Computed values

Q: What does r2SCAN+rVV10 give for Y2GeTe4 [Imma]?
A: The ΔH_f is -1.14 eV/atom.

Q: What does r2SCAN+rVV10 give for HoGaBr6 [R-3m]?
A: The volume is 43.5 Å3/atom.

Q: What does r2SCAN+rVV10 give for Bi2Se3 [R-3c]?
A: The volume is 30.9 Å3/atom.
Measurements on Bi2Se3 (R-3m) find a volume of 28.38 Å³/atom (diffraction).

Task: estimate the r²SCAN result for the Hf2B2Bi (0001) surface [P-6m2].
Answer: specific surface energy 0.29 J/m²